{"formula": "Cr2 Gd1 Ge2", "sg": "I4/mmm, #139", "case": "cell parameters taken from NpCr2Ge2", "xc": "PBEsol+DMFT", "max. long-lived d moment (PM state) [μ_B]": 1.833, "largest instantaneous d-electron local moment [μ_B]": 2.670, "mass enhancement m*/m": 3.598}
{"formula": "N3 Sc1 Ti2", "sg": "P-3m1, #164", "xc": "DFT-HSE06", "calculated band gap [eV]": 0.00}
{"formula": "Hf1 Mo3 N6 Ti2", "sg": "P3m1, #156", "xc": "DFT-r2SCAN", "crystal density [g/cc]": 8.756, "mean nearest-neighbour distance [Å]": 2.163, "a [Å]": 2.906, "length of lattice vector c [Å]": 16.76, "avg. NN distance at the Ti site (6 neighbors) [Å]": 2.128}
{"formula": "Hf1 Se1 Ta1 Te3", "sg": "Pm, #6", "xc": "DFT-HSE06", "remark": "doubtful: it includes the strain energy of another functional's geometry", "formation energy per atom [eV atom⁻¹]": -0.80}
{"formula": "Cd2 Pb1 S1 Se2", "sg": "Imm2, #44", "xc": "DFT-HSE06", "crystal density [g/cc]": 5.531, "mean nearest-neighbour distance [Å]": 2.667, "a [Å]": 4.364, "unit cell dimension b [Å]": 4.460, "length of lattice vector c [Å]": 19.19, "avg. NN distance at the Pb site (4 neighbors) [Å]": 2.893}
{"formula": "Pd1 Zr3", "sg": "Pm-3n, #223", "xc": "DFT-r2SCAN", "D(E) averaged from about 0.2 eV below to about 0.2 eV above EF [states/eV per atom]": 1.162, "modulus of rigidity (Hill average) [GPa]": 23.26, "VRH Young's modulus [GPa]": 65.52, "c11 [GPa]": 190.7, "c12 [GPa]": 83.77, "c44 [GPa]": 12.29}
{"formula": "Be1 Ge1 P4 Sn1 Zn1", "sg": "Aem2, #39", "xc": "PBEsol+D3", "remark": "doubtful: it includes the strain energy of another functional's geometry", "configurational energy (I-4 ordering taken as zero) [meV/atom]": 31.09}
{"formula": "Fe5 Sn1", "sg": "P4/mmm, #123", "xc": "DFT-HSE06", "remark": "without LO-TO splitting", "top zone-centre optical mode [cm⁻¹]": 254}
{"formula": "Pb3 S1 Se2", "sg": "P-3m1, #164", "case": "biaxial ε∥ = -0.75%, (0001) plane", "xc": "PET-MAD-S 1.6 (machine-learned potential)", "strain energy [meV/atom]": 0.620, "mean in-plane normal stress in the tension-positive convention [GPa]": -0.466}
{"formula": "CeZnIn", "sg": "P63/mmc", "case": "+2.25% biaxial strain in the (11-20) plane, other dimensions held", "xc": "HSEsol", "remark": "doubtful: the cells may be in different spin or electronic states, so their differences needn't come from the stated change", "D(E) averaged from about 0.2 eV below to about 0.2 eV above EF [states/eV per atom]": 0.452, "spin polarization ratio near the Fermi energy [%]": -2.47, "largest atomic spin magnetic moment [μ_B]": 1.181}
{"formula": "Ba1 Cu2 S2", "sg": "I4/mmm, #139", "case": "-1.5% uniaxial strain parallel to [110]", "xc": "vdW-DF-cx", "strain energy [meV/atom]": 1.140, "uniaxial stress (tension positive) [GPa]": -1.279}
{"formula": "Co5 In2 Ni1", "sg": "R3m, #160", "case": "biaxial ε∥ = +1%, (10-10) plane", "xc": "DFT-r2SCAN", "D(E) averaged from about 0.2 eV below to about 0.2 eV above EF [states/eV per atom]": 0.765, "spin polarization ratio near the Fermi energy [%]": -56.07, "largest atomic spin magnetic moment [μ_B]": 2.131, "strain energy [meV/atom]": 1.328, "mean in-plane normal stress in the tension-positive convention [GPa]": 1.626}
{"formula": "Ba1 Se3 V1", "sg": "Pm-3m, #221", "xc": "DFT (LDA)", "magnetic moment per atom [Bohr magnetons per atom]": 0.10}
{"formula": "B2 rhodium aluminide", "sg": "Pm-3m, #221", "case": "biaxial ε∥ = -1%, (110) plane", "xc": "HSEsol", "calculated band gap [eV]": 0.00}
{"formula": "Bi6 O12 W1", "sg": "R-3, #148", "xc": "DFT-HSE06", "V/N [A^3/atom]": 15.6}
{"formula": "Te4 V5", "sg": "I4/m, #87", "case": "external pressure of 3 GPa", "xc": "DFT-r2SCAN", "remark": "doubtful", "V/N [A^3/atom]": 21.8}
{"formula": "open-framework silicon (Si24)", "case": "+1.6% uniaxial strain parallel to [001]", "xc": "DFT-HSE06", "a [Å]": 3.812, "unit cell dimension b [Å]": 10.65, "length of lattice vector c [Å]": 12.87, "crystal density [g/cc]": 2.142, "mean nearest-neighbour distance [Å]": 2.339, "shortest Si–X distance (X in the first shell) [Å]": 2.332, "measured": "Si (Cmcm): a = 3.815, b = 10.684, c = 12.628 Å (single crystal, 100 K, single-crystal X-ray diffraction, on the paper's own axes); unstrained Si (Si24, Cmcm): density 2.163 g/cm³"}
{"formula": "Ba3PtPd8", "sg": "R-3m", "xc": "PET-OMAD-S (machine-learned potential)", "formation energy per atom [eV atom⁻¹]": -0.46}
{"formula": "Cd1 Ge1 Li2 S4", "sg": "I-42m, #121", "xc": "PET-MAD-S 1.6 (machine-learned potential)", "remark": "without LO-TO splitting", "top zone-centre optical mode [cm⁻¹]": 385}
{"formula": "ordered Mg0.375Hg0.125Zn0.5Se", "sg": "P3m1, #156", "case": "-3% biaxial strain in (0001), no Poisson relaxation", "xc": "DSH", "calculated lowest direct band-gap energy E_dir [eV]": 2.033}
{"formula": "TiRu6Si5", "sg": "Cmmm", "xc": "MACE-MPA-0 (machine-learned potential)", "bulk modulus [GPa]": 302}
{"formula": "Pb4 S2 Se3 Zn1", "sg": "I-4m2, #119", "xc": "SevenNet-l3i5 (machine-learned potential)", "V/N [A^3/atom]": 35.0}
{"formula": "Hg2 Pb1 Se4 Zn1", "sg": "Pm, #6", "xc": "SevenNet-l3i5 (machine-learned potential)", "remark": "without LO-TO splitting", "top zone-centre optical mode [cm⁻¹]": 182}
{"formula": "Al6 Si5", "sg": "R-3c, #167", "case": "-1% uniaxial strain parallel to [0001]", "xc": "PET-OMat-S (machine-learned potential)", "strain energy [meV/atom]": 0.817, "uniaxial stress (tension positive) [GPa]": -1.361}